First-principles data

According to DFT-HSE06, Fe2O5 (C2/m) (remark: not the ground state; doubtful) has a volume of 10.7 Å³ per atom. According to DFT-PBEsol, BeO (F-43m) has a volume of 6.9 Å³ per atom. Measurements on BeO (P63mc) find a volume of 6.90 Å³/atom (diffraction). According to DFT-r2SCAN, Y2Cs2S3Te (P3m1) (-4.5% isotropic strain within the (0001) plane) (remark: without LO-TO splitting) has a highest zone-center phonon frequency of 315 cm⁻¹. At the r2SCAN+D3(BJ)-ATM level, Sr3CaS4 (P4/mmm) (+3% isotropic strain within the (100) plane) shows an energy relative to the unstrained cell of 16.02 meV/atom and a mean in-plane stress, positive in tension of 3.139 GPa. At the DFT-PBEsol level, In4SiGe3O14 (R-3m) (remark: without LO-TO splitting) shows a highest zone-center phonon frequency of 823 cm⁻¹. According to SevenNet-0 (machine-learned potential), Ti3Se (Cmcm) (remark: doubtful: it relaxed to a cell whose proportions differ from the given one's by over 8%; without LO-TO splitting) has a highest zone-center phonon frequency of 225 cm⁻¹. According to HISS+SOC, Al5P2Sb3 (Imm2) has a calculated band gap of 1.51 eV. At the DFT-r2SCAN level, NiPd5 (P4/mmm) shows a density of states within about 0.2 eV of the Fermi level of 1.124 states/eV per atom, a spin polarisation near the Fermi level of -56.52 % and a largest spin moment on one atom of 1.099 μB. At the r2SCAN+rVV10 level, CoCN2 (R-3m) (remark: doubtful: a missing or small moment may come from starting with too little spin, or none) shows a density of states within about 0.4 eV of the Fermi level of 0.399 states/eV per atom. According to DFT-HSE06, Pd3Nb2 (Immm) has a density of states within about 0.2 eV of the Fermi level of 0.571 states/eV per atom. According to DFT (LDA), Mg2Sr3BaSb2As2 (Cm) has a formation energy of -1.03 eV per atom. According to DFT-r2SCAN, CsAsH2 (Cm) has a volume of 25.0 Å³ per atom. At the HISS level, BaSnN2 (P4/nmm) shows a lowest optical phonon at the zone centre (negative if imaginary) of 85.39 cm⁻¹. According to SevenNet-l3i5 (machine-learned potential), Ru3WSi4 (R3) has an elastic constant C44 of 52.29 GPa, a Poisson's ratio (Hill average) of 0.340, a longitudinal speed of sound in a polycrystal of 5.270 km/s, a transverse speed of sound in a polycrystal of 2.596 km/s and an elastic Debye temperature of 363.5 K. At the DFT-PBEsol level, InCu2Ni (P4/mmm) shows a resistivity times mean free path, ρλ (mean over directions) of 7.882 10⁻¹⁶ Ω m², a resistivity times mean free path, ρλ (in the basal plane) of 7.612 10⁻¹⁶ Ω m², a resistivity times mean free path, ρλ (along c) of 8.483 10⁻¹⁶ Ω m², a Poisson's ratio (Hill average) of 0.346, a longitudinal speed of sound in a polycrystal of 4.787 km/s and a transverse speed of sound in a polycrystal of 2.320 km/s. According to BEEF-vdW, InPt2Mg (Pmm2) has a density of states within about 0.2 eV of the Fermi level of 0.305 states/eV per atom and a mean Fermi velocity of 9.370 10⁵ m/s. According to DFT-PBEsol, Mo2NbTi (Pm) has a resistivity at 300 K of 15.7 μΩ cm. According to DFT-r2SCAN, GaMgNiRu (F-43m) has a lowest optical phonon at the zone centre (negative if imaginary) of 191.8 cm⁻¹, an electron-phonon coupling constant λ of 0.125 and an electrons' mean free path at 300 K of 21.23 nm. At the HSE12 level, cubic Mg2Si shows a calculated band gap of 0.71 eV. Experimentally, it has a band gap of 0.77 eV (antifluorite, 0 K, indirect). According to DFT-HSE06, Co2Ge (Fm-3m) has a calculated band gap of 0.00 eV. As measured, Co2Ge (hexagonal, P63/mmc) has a band gap of 0 eV (metallic, no gap). According to r2SCAN+rVV10, La2AlNiO6 (C2/m) has a net magnetic moment of 0.10 μB per atom. According to DFT-HSE06, AgY2Li (P4/mmm) has an elastic constant C13 of 26.76 GPa, an elastic constant C33 of 75.10 GPa, an elastic constant C44 of 29.91 GPa, a Poisson's ratio (Hill average) of 0.255, a longitudinal speed of sound in a polycrystal of 4.051 km/s and a transverse speed of sound in a polycrystal of 2.323 km/s. According to revTPSS, SnPdMg4 (I422) (using the Mg4PdAl cell parameters) has a density of states within about 0.2 eV of the Fermi level of 0.407 states/eV per atom. According to DFT-r2SCAN, Sc3PdNi2 (P4/mmm) has a resistivity times mean free path, ρλ (along c) of 8.609 10⁻¹⁶ Ω m². According to DFT-PBEsol, InMgRh2 (P4/mmm) (remark: without LO-TO splitting) has a highest zone-center phonon frequency of 311 cm⁻¹. At the MEAM (force field) level, AlTi3 (I4/mmm) shows a volume of 17.0 Å³ per atom. As measured, AlTi3 (P63/mmc) has a volume of 16.72 Å³/atom (300 K, diffraction). According to DFT-r2SCAN, MgZnPt2Sr (I-4m2) has a resistivity times mean free path, ρλ (along c) of 11.80 10⁻¹⁶ Ω m². According to PET-OMat-S (machine-learned potential), Be3Zn2S3Se2 (R3m) (remark: without LO-TO splitting) has a highest zone-center phonon frequency of 593 cm⁻¹. According to DFT-HSE06, Sc2GaAl3 (Pmm2) (remark: doubtful: it includes the strain energy of another functional's geometry) has a formation energy of -0.55 eV per atom. At the rev-vdW-DF2 level, SnMoHf (I4/mmm) (using the HfNbSn cell parameters) shows a density of states within about 0.2 eV of the Fermi level of 0.775 states/eV per atom. According to mBEEF, A15 IrMo3 (-1% uniaxial strain parallel to [111]) has a density of states within about 0.2 eV of the Fermi level of 1.019 states/eV per atom, an energy relative to the unstrained cell of 1.433 meV/atom and a uniaxial stress, positive in tension of -2.744 GPa. According to DFT-r2SCAN, Ti6CN5 (P-3m1) has a lattice constant a of 3.004 Å, a lattice constant c of 14.72 Å, a density of 5.331 g/cm³ and a mean distance to the nearest neighbour of 2.118 Å.